Cs2 F2 Ga1 H4 Li1 (C2/m, #12), +2% axial strain in the [001] direction / HSE06@PBE / theoretical direct gap E_g,dir: 3.578 eV
indium gallium aluminum sulfide (In2GaAlS6) (P-6m2, #187), at 0.5 gigapascals / GW (G₀W₀@PBE) / theoretical direct gap E_g,dir: 0.952 eV
magnesium cadmium zinc sulfide (MgCd2ZnS4) (P3m1, #156), +1.6% axial strain in the [11-20] direction / HSE06@PBE / theoretical direct gap E_g,dir: 2.377 eV
magnesium cadmium zinc sulfide (Mg2CdZnS4) (Pm, #6), +2.25% biaxial strain in (010), no Poisson relaxation / HSE06@PBE / theoretical direct gap E_g,dir: 2.926 eV
indium gallium aluminum phosphide (InGaAlP3) (P3m1, #156), +1% biaxial strain parallel to (0001) / GW (G₀W₀@PBE) / theoretical direct gap E_g,dir: 1.843 eV
GaBP2 (R3m), +1% biaxial strain in the (0001) plane / HSE06@PBE / theoretical direct gap E_g,dir: 1.897 eV
m-zirconium oxide / DFT-PBEsol / theoretical direct gap E_g,dir: 3.610 eV [expt.: smallest direct gap = 5.3 eV (monoclinic, electron energy loss spectroscopy)]
lanthanum bismuth aluminum oxide (LaBiAl2O6) (R32, #155), -1.5% biaxial strain parallel to (0001) / DFT-PBE / theoretical direct gap E_g,dir: 2.908 eV
Cd4SSe2Te (Pmm2), +2% uniaxial strain along [010], other dimensions held / optB88-vdW / theoretical direct gap E_g,dir: 0.303 eV
B2 In1 N2 P1 (Amm2, #38) / mBJ / theoretical direct gap E_g,dir: 1.550 eV
S1 Se2 Te1 Zn4 (Cm, #8) / HSE03 / theoretical direct gap E_g,dir: 1.868 eV
LiAgIn2S4 (I-4) / r2SCAN+D3(BJ) / theoretical direct gap E_g,dir: 1.780 eV
Sc2GaN3 (P-3m1) / GW (G₀W₀@PBE) / theoretical direct gap E_g,dir: 3.012 eV
ordered Si0.5Sn0.25Ge0.25 (P-4m2, #115) / DFT (LDA) / theoretical direct gap E_g,dir: 0.229 eV
ordered W0.5Mo0.5S2, nanosheet / DFT-PBE / theoretical direct gap E_g,dir: 1.817 eV
Ge2 Hf1 O8 Zr1 (P2, #3), shear strain of +1.12% between the [010] and [001] directions / DFT-r2SCAN / theoretical direct gap E_g,dir: 3.789 eV